First-principles data

| crystal | symmetry | case | functional | result | measured |
|---|---|---|---|---|---|
| CaCoSi2(001) slab | P21/m | spin-unpolarized | r2SCAN | workfunction 3.27 eV | - |
| MgAgSb | F-43m | (100) surface | r2SCAN | workfunction 4.12 eV | - |
| chalcopyrite CuAlTe2 | - | - | HSE06 | smallest vertical energy difference, up to 5 eV, between the electron band and the next band near the conduction band edge in HSE06 0.00 eV | - |
| Ca2Ge3O8 | C2/m | - | r2SCAN | static εr 10.3 | - |
| TlTiSbO6 | P312 | (2-1-12) surface | r²SCAN+U+rVV10 | γ_surf 1.23 J m⁻² | - |
| Ba2LuNbO6 | Fm-3m | - | r2SCAN | G 94 GPa; elastic modulus (E) 234 GPa | - |
| LaTiN2 | R-3m | - | r2SCAN | enthalpy of formation -1.54 eV per atom | - |
| SrTcN3 | C2/c | - | r2SCAN | electron density-of-states effective mass 6.68 m₀; density of states effective mass of holes mdh 4.74 m₀; smallest vertical gap to the next band up among states near the conduction band edge 0.01 eV; lightest principal electron mass 1.95 m₀; maximum directional electron effective mass 9.02 m₀; energy separation between the CBM and the opposite-spin conduction band edge 0.00 eV | - |
| TlZnGaO4 | R3m | - | an optimally tuned hybrid (PBE-based, with a spin-orbit correction) | computed direct–fundamental bandgap difference (optimally tuned hybrid functional) 0.00 eV | - |
| Ga7AlAs8 | F-43m | - | AMSET without the carriers' screening of phonons (r²SCAN's bands fitted to HSE06's, with spin-orbit coupling) | Fröhlich scattering fraction for holes in the impurity-free crystal at 600 K 88 %; thermoelectric power factor (PF) anisotropy ratio, best/worst axis, with hole doping optimized for the best axis (AMSET, T = 600 K) 1.0; p-type PF_max (AMSET, best axis, 600 K) 38.8 μW/(cm K²); hole conductivity σp from AMSET (10¹⁹ holes/cm³, 600 K) 122 S/cm; AMSET-calculated mobility at 600 K for a hole concentration of 10¹⁹ cm⁻³ 76 cm²/Vs | - |
| BaPrBi | I4/mmm | - | r²SCAN, with independent particles | film extinction coefficient at 365 nm 1.92; refractive index n of the film at 365 nm 2.50 | - |
| BaZn2Si2O7 | Cmcm | - | r2SCAN | V/N 14.0 Å^3/atom | BaZn2Si2O7 (Cmc21): volume = 13.93 Å³/atom (diffraction) |